DFT results

With B3LYP, we obtain for VCo3 (P63/mmc) a spin moment of V of 2.33 μB and a spin moment of Co of 1.90 μB.
With r²SCAN+D3, we obtain for lacunar spinel GaV4S8 (#216) a spin moment of V of 1.15 μB. Measurements on GaV4S8 (rhombohedral lacunar spinel, R3m) find an ordered moment of 0.22 μB (for V, 1.5 K, powder neutron diffraction).
Calculations on body-centered cubic vanadium with optB88-vdW yield a spin moment of V of 0.00 μB.
Calculations on A15 V3Ge (#223) with B3LYP yield a spin moment of V of 1.36 μB.
With DFT-LDA, we obtain for D022 VNi3 a spin moment of V of 0.00 μB and a spin moment of Ni of 0.00 μB.
Calculations on rock-salt vanadium monoxide with B3LYP yield a spin moment of V of 2.18 μB.
Calculations on AlV4S8 (F-43m) with vdW-DF2 yield a spin moment of V of 1.11 μB.
Calculations on Magnéli phase tetravanadium heptoxide with BEEF-vdW yield a spin moment of V of 1.32 μB.
With r²SCAN+D4, we obtain for MoPt2-type VPt2 (Immm) a spin moment of V of 1.06 μB.
With r²SCAN+rVV10, we obtain for hexavanadium tridecaoxide (#12) a spin moment of V of 0.74 μB and a spin moment of O of 0.14 μB.
Calculations on full-Heusler Ru2VSi with r²SCANh yield a spin moment of V of 1.01 μB.
Calculations on Heusler Ni2VSn (#225) with r²SCAN+D4 yield a spin moment of V of 1.55 μB.
With rev-vdW-DF2, we obtain for orthorhombic VIr a spin moment of V of 0.00 μB.
Calculations on V5Si3 (I4/mcm) with revPBE yield a spin moment of V of 0.00 μB.
Calculations on C15 HfV2 with rev-vdW-DF2 yield a spin moment of V of 0.00 μB.
Calculations on Pb2(VO)3(SeO3)5 (Pnma) with revPBE (remark: it relaxed far from the starting structure) yield a spin moment of V of 0.67 μB.